At the r²SCAN level, NaNbO3 (space group R3c) shows a calculated bandgap energy of 3.13 eV. Measurements on NaNbO3 (Pbcm) find a band gap of 3.4 eV (photoconductivity).
According to r²SCAN, the (001) surface plane of tin germanide Sn₄Ge₃ (space group C2/m, no. 12) (film thickness 18.4 Å) has a density of states N(E) averaged over approximately E_F ± 0.2 eV of 0.432 states/eV per atom.
At the GGA-PBE level, a t-Te(0001) slab (film thickness 17.9 Å) shows a vacuum work function of 4.98 eV. In experiments on Te (trigonal, P3121), the work function is 4.69 eV (ceramic, ultraviolet photoelectron spectroscopy).
At the GGA-PBEsol level, the gallium arsenide GaAs (space group R-3m, no. 166) shows an average volume per atom of 23.3 A^3/atom. Experiment gives GaAs (F-43m) a volume of 22.59 Å³/atom (diffraction).
According to GGA-PBEsol, Na2TaNbO6 (space group P4/mmm) (remark: doubtful) has a hole effective mass m_h* harmonically averaged over directions of 1.597 mₑ.
According to HSE06@PBE, a sheet of InGaSeTe (space group P3m1) (2 layers) (remark: doubtful) has an electron affinity of 4.50 eV.
At the PET-OMAD-S (machine-learned potential) level, the niobium zirconium titanium silicide NbZr₂TiSi₄ (space group Pm, no. 6) shows an incompressibility of 148 GPa.
According to GGA-PBE, vanadium on the Ge site in ordered Hf₀.₅Ti₀.₅GeO₄ (space group Cmmm, no. 65) (substitution level 1/4) has an a-axis length of 6.500 Å, a lattice parameter b of 6.586 Å, a lattice parameter c of 6.014 Å, an average bond length at the dopant site (6 nearest neighbors) of 1.956 Å and a relative variation of the volume per atom of 0.402 %.
According to GGA-PBEsol, a monoclinic HfO₂(001) slab (film thickness 5.2 Å) (remark: doubtful: the cells may differ in a second way, such as a distortion that only some of them made, so their differences needn't come from the stated change) has an electron affinity of 2.96 eV. Measurements on HfO2 (phase not stated) find an electron affinity of 2.7 eV.
According to HSEsol, Ga substituting for Sn in SnSbPS6 (space group R3) (1 in 4) has a calculated widest band gap in the vicinity of the Fermi level of 1.084 eV, a calculated ε(lowest unoccupied) − ε(highest occupied) of 0.058 eV and a maximum spin magnetic moment on a single atom of 0.058 μB.
At the HSE06@PBE level, β-Ga₂O₃ shows a calculated direct gap E_g,dir of 4.023 eV. Experimentally, Ga2O3 (C2/m) has a smallest direct gap of 4.9 eV (β, ARPES).
According to GGA-PBE, the indium gallium aluminum phosphide InGaAlP₃ (space group P3m1, no. 156) has an incompressibility of 71 GPa.
At the PBE+D3(BJ) level, a 2D sheet of SnMgO₂I₂ (space group Pmm2, no. 25) (2-layer-thick film) shows a cleavage energy of 0.40 J/m².
At the r²SCAN level, ordered Al₀.₅Ga₀.₅H₃ (space group Imma, no. 74) shows a formation energy from the elements of 0.09 eV atom⁻¹.
According to PBE+D3, an ordered Cd₀.₅Zn₀.₅S(11-20) slab (space group P3m1, no. 156) (film thickness 9.8 Å) has an E_vac − E_VBM of 6.10 eV.
According to r²SCAN, a 2D sheet of BiSb₃Se₃Te₃ (space group Cm, no. 8) (number of layers: 1) (remark: doubtful) has an electron affinity of 4.65 eV.
According to GGA-PBEsol, an ordered W₀.₅Mo₀.₅Ge₀.₅Si₁.₅(010) slab (space group Amm2, no. 38) (film thickness 6.9 Å) has a calculated bandgap energy of 0.00 eV.
At the GW (G0W0 from PBE) level, Li4Al3GaC4 (space group P-43m) shows a calculated bandgap energy of 1.60 eV.
At the r²SCAN level, a CuBiSeO(100) slab (space group P4/nmm, no. 129) (film thickness 3.9 Å) shows an electron affinity of 3.30 eV.
According to rev-vdW-DF2, WS2 (space group P63/mmc) has an average volume per atom of 18.0 A^3/atom. When it is measured, the volume is 17.68 Å³/atom (diffraction).
According to GGA-PBEsol, the (100) surface plane of Ir-Rh compound IrRh₅ (space group C2/m, no. 12) (film thickness 19.9 Å) (remark: doubtful: it includes the strain energy of another functional's geometry) has a surface energy σ of 2.45 J/m².
At the r²SCAN+rVV10 level, As2Se3 (space group C2/m) shows an average volume per atom of 24.2 A^3/atom. Experimentally, it has a volume of 23.13 Å³/atom (diffraction).
At the GGA-PBE level, Sn₄GeC₃ (space group P-43m, no. 215) shows a formation energy from the elements of 0.78 eV atom⁻¹.
According to GGA-PBE, an ordered NbAs₀.₅P₀.₅(100) slab (space group Imm2, no. 44) (film thickness 5.0 Å) has a vacuum work function of 4.54 eV.
At the GGA-PBE level, an ordered Hf₀.₅ZrTi₀.₅N(010) slab (space group Amm2, no. 38) (film thickness 11.5 Å) shows a density of states N(E) averaged over approximately E_F ± 0.2 eV of 0.805 states/eV per atom.
At the r²SCAN level, a neutral Te vacancy (V_Te) (site 4 of 4) in ordered MoS₀.₅Se₀.₅Te (space group Cm, no. 8) (vs. pure elements, 24 atoms/cell) (remark: doubtful: it includes the strain energy of another functional's geometry) shows a defect formation energy of 2.85 eV.
At the PBEsol+U level, a 2D sheet of copper tin oxide CuSnO₂ (space group P4mm, no. 99) (2-layer-thick film) (remark: doubtful) shows a density of states N(E) averaged over approximately E_F ± 0.2 eV of 0.345 states/eV per atom.
According to PBE+D3, a 2D sheet of BiSbTe₃ (space group R3m, no. 160) (number of layers: 1) has a cleavage energy of 0.36 J/m².
According to PET-OMAD-S (machine-learned potential), Sc4AlN5 (space group I4/m) has a C44 of 167.4 GPa, a ν_VRH of 0.198, a polycrystalline P-wave velocity of 9.850 km/s, a speed of sound (shear waves, polycrystal) of 6.044 km/s and a θ_D from elastic constants of 903.4 K.
At the GGA-PBEsol level, a hexagonal ZnS(11-20) slab (film thickness 3.8 Å) shows a calculated bandgap energy of 3.69 eV. When bulk ZnS (2H, P63mc) is measured, the band gap is 3.91 eV (2 K, gap at Gamma).
At the LAK level, a neutral Al-on-Ga antisite (4-fold site) in GaAlO3 (space group Cm) (30-atom cell, from the pure elements) (remark: doubtful: it includes the strain energy of another functional's geometry) shows a defect formation energy of -2.83 eV.
According to PW91, CrCsAs₂Te₇ (space group C2, no. 5) (remark: doubtful: it includes the strain energy of another functional's geometry) has a formation energy from the elements of -0.16 eV atom⁻¹.